DFT results

| Crystal | Space group | System | Method | Result | experiment |
|---|---|---|---|---|---|
| ordered Ge₀.₆₂₅Sn₀.₃₇₅ | P3m1, no. 156 | -3.6% strain along [0001], no Poisson relaxation | GGA-PBE | uniaxial stress (+ tensile, − compressive) -4.291 GPa | - |
| hexagonal perovskite cesium magnesium chloride | - | -3.6% biaxial strain parallel to (0001) | GGA-PBE | out-of-plane strain normal to (0001) 0.635 % | - |
| manganese metavanadate | C2/m, no. 12 | at 16 GPa | LDA | average volume per atom 9.3 Å3/atom | - |
| SnZnSe2 | - | sheet | GLLB-SC | calculated Eg (direct) 2.503 eV | - |
| InSc₃O₆ (indium scandium oxide) | Pm, no. 6 | at 4 GPa | rev-vdW-DF2 | calculated Eg (direct) 2.680 eV | - |
| CdZnSSe | P3m1, no. 156 | - | PW91 | calculated Eg (direct) 0.681 eV | Cd0.5Zn0.5S0.5Se0.5 (wurtzite, P63mc): band gap = 2.43 eV (film, 300 K, optical transmission) |
| ordered Ge₀.₇₅Si₀.₂₅ | P6̄m2, no. 187 | -1% axial strain in the [0001] direction | Tersoff (force field) | average volume per atom 21.8 Å3/atom | - |
| rock-salt germanium monosulfide | - | - | GGA-PBEsol | average volume per atom 18.9 Å3/atom | GeS (Pnma): volume = 20.48 Å³/atom (diffraction) |